BaCaHf2O6 (P4/mmm)
functional: LAK
remark: doubtful
hole conductivity effective mass (directional harmonic mean): 1.312 m₀

Nb4SeTe7 (Pm)
functional: rVV10
computed VBM–CBM gap: 0.0 eV

AlB2N3 (Cm)
functional: DFT-LDA
cell volume per atom: 9 A^3/atom

GaAlNSb (Pmm2)
functional: DFT (PBEsol)
DOS near EF (about ±0.2 eV): 0.308 states/eV per atom
average vF: 7.338 10⁵ m/s

Ga4PAs2Sb (R3m)
functional: PET-MAD-S 1.6 (machine-learned potential)
stiffness matrix element C44: 35.98 GPa
ν_VRH: 0.237
theoretical Vickers hardness (Hv, empirical model): 5.981 GPa
isotropic aggregate VP: 4.741 km/s
polycrystalline shear wave velocity: 2.783 km/s
elastic Debye temperature θD: 320.2 K

Fe2CoPd (Cmmm)
functional: DFT (PBEsol)
cell volume per atom: 12 A^3/atom

SnO2 (P3221)
functional: DFT (PBEsol)
computed VBM–CBM gap: 1.8 eV
experimental value: SnO2 (rutile, P42/mnm): band gap = 3.7 eV

cubic GeTe
functional: MACE-MPA-0 (machine-learned potential)
cell volume per atom: 27 A^3/atom
experimental value: volume = 27.16 Å³/atom (diffraction)